Simulation summary

Measurements on LaCuOTe (P4/nmm) find a band gap of 2.4 eV (powder, optical measurement). an optimally tuned hybrid with spin-orbit coupling gives LaCuOTe (P4/nmm) (geometry optimized with r2SCAN) a computed smallest direct gap of 2.30 eV.
revPBE+D3 predicts that palmierite-type Sr3(PO4)2 has a shear modulus (isotropic average) of 45.5 GPa, an aggregate Young's modulus of 116 GPa, an isotropic Poisson ratio ν of 0.279, a stiffness matrix element C11 of 146 GPa, a stiffness matrix element C12 of 58.8 GPa and a stiffness matrix element C13 of 48.6 GPa.
When ScMn2 (P63/mmc) is measured, a = 5.03, c = 8.19 Å (MgZn2 type (C14)). vdW-DF2 predicts that C14 ScMn2 has a lattice parameter a of 4.946 Å and a unit cell dimension c of 8.321 Å.
HSEsol predicts that half-Heusler TiCoSb (F-43m) has a computed band gap E_g of 1.48 eV.
As measured, TlBr (Pm-3m) has a zone-centre TO phonon of 43 cm⁻¹ (table mostly at 300 K). PBEsol predicts that B2 TlBr has a TO phonon frequency at Γ of 38.3 1/cm.
As measured, ZrO2 (P21/c) has a band gap of 5.83 eV (monoclinic, direct). BLYP predicts that monoclinic ZrO2 (P21/c) has a computed band gap E_g of 3.68 eV.
r2SCAN0 predicts that MnGeAs2 (I-42d) has a lattice parameter a of 5.868 Å and a unit cell dimension c of 11.022 Å.
Measurements on LuPO4 (I41/amd) find a formation enthalpy of -1956 kJ/mol (powder, 298.15 K, oxide-melt solution calorimetry). r2SCAN+rVV10 predicts that xenotime-type LuPO4 has a formation enthalpy of -3.32 eV atom⁻¹.
As measured, KF (Fm-3m) has a band gap of 10.9 eV. r2SCAN0 gives KF (Fm-3m) a computed smallest direct gap of 9.49 eV.
BLYP gives scheelite-type PbWO4 a stiffness matrix element C33 of 79.0 GPa, a stiffness matrix element C44 of 20.1 GPa and a stiffness matrix element C66 of 29.2 GPa.
As measured, MgCu2 (Fd-3m) has a volume of 14.42 Å³/atom (diffraction). RPBE predicts that C15 MgCu2 has a volume per atom of 15.1 Å³ per atom.
Experimentally, Lu2O3 (Ia-3) has a band gap of 5.8 eV (cubic). BEEF-vdW gives C-type Lu2O3 a computed band gap E_g of 3.77 eV.
rev-vdW-DF2 gives TaMn2 Laves phase a spin moment per Ta atom of 0.01 Bohr magnetons and a spin moment per Mn atom of 0.80 Bohr magnetons.
Experimentally, SrCO3 (Pnma) has a volume of 12.76 Å³/atom (diffraction). r2SCAN0 predicts that strontianite (SrCO3) (Pnma) has a volume per atom of 12.8 Å³ per atom.
HSE06 gives NaVSi2O6 pyroxene a spin moment per V atom of 1.52 Bohr magnetons.
Experiment gives InI (Cmcm) a formation enthalpy of -116.3 kJ/mol (298 K). r2SCAN+D4 gives InI (Cmcm) a formation enthalpy of -0.54 eV atom⁻¹.
Experiment gives Mg4Ta2O9 (P-3c1) a = 5.163, c = 14.035 Å (single crystal, single-crystal X-ray diffraction). RPBE gives corundum-type Mg4Ta2O9 (P-3c1) a lattice parameter a of 5.255 Å and a unit cell dimension c of 14.316 Å.
In the lab, ZnTe (F-43m) shows an electronic permittivity of 7.28 (300 K). LDA predicts that ZnTe has a high-frequency dielectric constant of 9.15.
r2SCAN+U predicts that ZnCr2O4 (Fd-3m) has a spin moment per Cr atom of 2.44 Bohr magnetons.
PBE0 gives K2Si4O9 (P63/m) a computed smallest direct gap of 7.71 eV.
When NiF2 (P42/mnm) is measured, the volume is 11.11 Å³/atom (diffraction). B3LYP predicts that rutile NiF2 (P42/mnm) has a volume per atom of 11.5 Å³ per atom.
Measurements on Eu2O2(SO4) (C2/c) find a volume of 12.36 Å³/atom (diffraction). revPBE+D3 gives Eu2O2(SO4) (C2/c) a volume per atom of 12.6 Å³ per atom.
Measurements on ZrB2 (P6/mmm) find a volume of 10.18 Å³/atom (diffraction). PET-OMATPES (a learned potential that was trained on r2SCAN), at its own relaxed structure and not DFT's gives AlB2-type ZrB2 a volume per atom of 10.3 Å³ per atom.
When Mn2O3 (Pbca) is measured, the volume is 10.43 Å³/atom (diffraction). revPBE+D3 gives Mn2O3 (Pbca) (remark: D3 may have made this false) a volume per atom of 10.5 Å³ per atom.
In the lab, KCuF3 (I4/mcm) shows an ordered moment of 0.54 μB (tetragonal polytype, I4/mcm, for Cu). vdW-DF-cx gives perovskite KCuF3 (I4/mcm) a spin moment per Cu atom of 0.00 Bohr magnetons.
PBE+D3 predicts that cubic KCoF3 has a formation enthalpy of -2.23 eV atom⁻¹.
In experiments on Tl4CdI6 (P4/mnc), the volume is 37.12 Å³/atom (diffraction). optB86b-vdW gives Tl4CdI6 (P4/mnc) a volume per atom of 36.7 Å³ per atom.
As measured, Fe2O3 (R-3c) has a formation enthalpy of -825.5 kJ/mol (298 K). r2SCAN+D3 gives alpha-Fe2O3 a formation enthalpy of -1.70 eV atom⁻¹.
As measured, LaInO3 (Pnma) has a volume of 13.97 Å³/atom (295 K, diffraction). HSEsol predicts that orthorhombic LaInO3 (Pnma) has a volume per atom of 13.7 Å³ per atom.
When Ga2O3 (C2/m) is measured, the formation enthalpy is -1080 kJ/mol (298 K). PBE0 gives β-Ga2O3 a formation enthalpy of -1.97 eV atom⁻¹.
As measured, MoF5 (C2/m) has a volume of 14.65 Å³/atom (diffraction). HSEsol gives MoF5 (C2/m) (remark: it relaxed far from the starting structure) a volume per atom of 18.4 Å³ per atom.
BLYP gives La2O2(SO4) (C2/c) a formation enthalpy of -2.73 eV atom⁻¹.